DFT results

Crystal; Symmetry; Case; Functional; Remark; Result; measured
MgCdHgO3; Cmc21; -; PET-OMat-S (machine-learned potential); without LO-TO splitting; highest phonon wavenumber at q = 0 (without LO–TO splitting) 528 cm⁻¹; -
Hf2S2SeTe; P3m1; +2.4% biaxial strain in the (0001) plane, other dimensions held; rev-vdW-DF2; -; "strain energy Es 13.27 meV/atom; mean in-plane stress σ∥ (positive = tensile) 3.507 GPa"; -
SnCuAg2; Pm, #6; +1.2% biaxial strain parallel to (001); r2SCAN; -; calculated VBM–CBM gap 0.00 eV; -
NiCeSi2; Cmcm, #63; -; PBE; -; atomic volume 17.0 Å³ per atom; -
AlGa2N3; P3m1, #156; +1% biaxial strain parallel to (0001); r2SCAN; -; calculated smallest direct gap 2.883 eV; AlGa2N3 (alloy, P63mc): band gap 4.09 eV (film, photoluminescence peak)
HfCrN2; P4/mmm, #123; -; MS2; -; total magnetic moment per atom 0.64 Bohr magnetons per atom; -
Cu2Mn2AsBi; P4mm; -; r2SCAN; -; calculated VBM–CBM gap 0.00 eV; -
AgPt; P-6m2, #187; ε_[0001] = +2.25%, uniaxial; EAM (force field); -; "strain energy Es 4.879 meV/atom; uniaxial stress (tension positive) 4.347 GPa"; -
TiAl2MgO6; R-3, #148; -; PBEsol; -; static εr 29.0; -
ordered In0.5Ga0.5Te; -; two-dimensional structure; HSE06; -; ionization potential 5.76 eV; -
LiC12; -; two-dimensional structure; optB88-vdW; -; work function 3.58 eV; -
Sr2TiMnO6; P4/mmm; -; TPSS; not the ground state; largest on-site spin moment 2.400 μB; -